{"compound": "TiSiC2", "space_group": "P3m1", "system": "P3m1 order with 25% unlike pairs", "method": "DFT (PBEsol)", "density ρ [g/cm3]": 3.575, "mean NN distance [Å]": 1.934, "unit cell dimension a [Å]": 3.191, "c lattice constant [Å]": 21.07}
{"compound": "SrSnO3 (strontium stannate)", "space_group": "Cmcm, #63", "system": "at p = 7.5 GPa", "method": "rigid-ion Morse (force field)", "relative enthalpy ΔH vs. the Pm-3m polymorph [meV per atom]": -9.13}
{"compound": "ordered PtSe1.75Te0.25", "space_group": "Cm, #8", "method": "r2SCAN+rVV10", "remark": "doubtful: it includes the strain energy of another functional's geometry", "formation energy from the elements [eV/atom]": -0.44}
{"compound": "AlBNAs", "space_group": "Pmm2, #25", "method": "DFT (PBEsol)", "unit cell dimension a [Å]": 2.704, "lattice parameter b [Å]": 3.578, "c lattice constant [Å]": 5.029, "density ρ [g/cm3]": 4.324, "mean NN distance [Å]": 1.815, "d_min(N–first shell) [Å]": 1.565}
{"compound": "PdPtI4 (palladium platinum iodide)", "space_group": "Pc, #7", "method": "MACE-MPA-0 (machine-learned potential)", "shear modulus (VRH average) [GPa]": 6.88, "Hill-averaged Young's modulus [GPa]": 16.42, "Hill-averaged Poisson ratio": 0.193, "longitudinal sound velocity vl (polycrystalline) [km/s]": 1.704, "S-wave velocity of the polycrystalline material [km/s]": 1.052, "Debye temperature derived from elastic moduli [K]": 104.6}
{"compound": "zincblende gallium arsenide", "system": "[110] axis strained uniaxially by +0.8%", "method": "SevenNet-0 (machine-learned potential)", "E_strain [meV per atom]": 0.338, "σ (uniaxial, tension positive) [GPa]": 0.570}
{"compound": "SmS (samarium monosulfide)", "space_group": "Fm-3m, #225", "system": "[110] axis strained uniaxially by +2%", "method": "DFT (PBEsol)", "total magnetic moment per atom [Bohr magnetons per atom]": 2.93}
{"compound": "YSc2N3 (yttrium scandium nitride)", "space_group": "P2_1/m, #11", "method": "DFT (PBE)", "total energy with respect to the P2/m-ordered phase [meV per atom]": -15.59}
{"compound": "GaIn7NSb7", "space_group": "Cm, #8", "method": "DFT (PBE)", "N(E) within ~0.4 eV of EF [states/eV per atom]": 0.167}
{"compound": "Sr2ZrSnO6 (strontium zirconium tin oxide)", "space_group": "Fm-3m, #225", "method": "GW (G₀W₀@PBE)", "calculated minimum vertical band gap [eV]": 5.737}
{"compound": "ZrPb3S4Se4", "space_group": "P3m1", "system": "on the lattice of ZrSn3S4Se4", "method": "DFT (PBE)", "N(E) within ~0.4 eV of EF [states/eV per atom]": 0.365}
{"compound": "In6Se5S", "system": "two-dimensional structure", "method": "DFT (PBEsol)", "remark": "doubtful", "ionisation energy [eV]": 6.07}
{"compound": "Y4MnFe3Si4 (yttrium manganese iron silicide)", "space_group": "P-4m2, #115", "method": "DFT (PBEsol)", "formation energy from the elements [eV/atom]": -0.68}
{"compound": "Y2PTe2S", "space_group": "P-3m1", "method": "MACE-MPA-0 (machine-learned potential)", "atomic volume [Å3/atom]": 24.7}
{"compound": "Ag2CuSn intermetallic", "space_group": "Pmm2, #25", "system": "sheared by +3% between the [001] and [100] axes", "method": "PET-OMAD-S (machine-learned potential)", "E_strain [meV per atom]": 1.709, "shear stress [GPa]": 1.051}
{"compound": "Cu2AsBr", "space_group": "P3m1, #156", "system": "[11-20] axis strained uniaxially by +1.5%", "method": "PBE+D3(BJ)", "N(E) within ~0.2 eV of EF [states/eV per atom]": 0.344, "avg. Fermi velocity vF [10⁵ m/s]": 5.118, "E_strain [meV per atom]": 0.399, "σ (uniaxial, tension positive) [GPa]": 0.325}
{"compound": "SrBaNBr", "space_group": "R3m, #160", "system": "[0001] axis strained uniaxially by +2.4%", "method": "HSE06@PBE", "calculated band gap [eV]": 2.67}
{"compound": "InBP2", "space_group": "R3m, #160", "method": "PET-OMAD-S (machine-learned potential)", "shear modulus (VRH average) [GPa]": 44.07, "Hill-averaged Young's modulus [GPa]": 113.3, "C11 [GPa]": 125.3, "C12 [GPa]": 50.58, "C13 [GPa]": 61.09, "C33 [GPa]": 229.7}
{"compound": "WC-type NbN", "space_group": "P-6m2", "system": "+3% uniaxial strain along [1-100]", "method": "r2SCAN meta-GGA", "atomic volume [Å3/atom]": 11.3, "measured": "unstrained NbN (P-6m2): volume 10.44 Å³/atom (diffraction)"}
{"compound": "Co2PdFe intermetallic", "space_group": "P2_1/m, #11", "method": "DFT (PBEsol)", "formation energy from the elements [eV/atom]": 0.08}
{"compound": "Mg5ZnO6 (magnesium zinc oxide)", "space_group": "Cmmm, #65", "method": "MACE-MPA-0 (machine-learned potential)", "atomic volume [Å3/atom]": 9.7}
{"compound": "Li2W2O7 (lithium ditungstate)", "space_group": "P-1, #2", "method": "HSE06@PBE", "calculated band gap [eV]": 5.33, "measured": "band gap 4.03 eV (powder, UV-Vis diffuse reflectance)"}
{"compound": "RbAlO2", "space_group": "Fd-3m", "system": "+1.6% biaxial strain in the (001) plane", "method": "PW91", "calculated band gap [eV]": 3.42}
{"compound": "ordered Si0.5Ge0.5", "space_group": "P3m1, #156", "system": "+3.6% strain along [11-20], no Poisson relaxation", "method": "PET-OMat-S (machine-learned potential)", "remark": "without LO-TO splitting", "ω_max(Γ) [cm⁻¹]": 451, "measured": "Si0.5Ge0.5 (diamond-type random alloy, Fd-3m): highest zone-centre phonon 490 cm⁻¹ (film, 300 K, Raman scattering)"}
{"compound": "Co5Zn3Ge2", "space_group": "Cmcm", "method": "DFT (PBE)", "maximum site-projected spin moment [Bohr magnetons]": 1.010}
{"compound": "InLiO (indium lithium oxide)", "space_group": "P4/mmm, #123", "system": "(001) in-plane biaxial strain of +1.5%, no out-of-plane cell relaxation", "method": "DFT (PBE)", "remark": "without LO-TO splitting", "ω_max(Γ) [cm⁻¹]": 353}
{"compound": "Ta2W3CN4", "space_group": "P-6m2", "method": "DFT (PBEsol)", "atomic volume [Å3/atom]": 10.4}
{"compound": "TiZrS3Se", "space_group": "P3m1, #156", "method": "r2SCAN+D3(BJ)", "remark": "doubtful: the gap is so narrow that the bands may be inverted", "hole effective mass (harmonic mean over directions) [m0]": 0.184}
{"compound": "Mo7CrN8 (molybdenum chromium nitride)", "space_group": "Cm, #8", "system": "(001)-plane biaxial strain: -1.5%", "method": "PET-OMat-S (machine-learned potential)", "atomic volume [Å3/atom]": 9.7}
{"compound": "ordered W0.5Mo0.5", "space_group": "Cmmm, #65", "method": "r2SCAN meta-GGA", "N(E) within ~0.2 eV of EF [states/eV per atom]": 0.477, "avg. Fermi velocity vF [10⁵ m/s]": 8.549}
{"compound": "CsPbF3 (cesium lead fluoride)", "space_group": "Pm-3m, #221", "system": "constrained to the CsCaF3 lattice", "method": "HSE06@PBE", "calculated band gap [eV]": 2.27}
{"compound": "Lu2YSc3O9 (lutetium yttrium scandium oxide)", "space_group": "P3m1, #156", "system": "(0001)-plane biaxial strain: +1.5%", "method": "DFT (PBEsol)", "atomic volume [Å3/atom]": 12.0}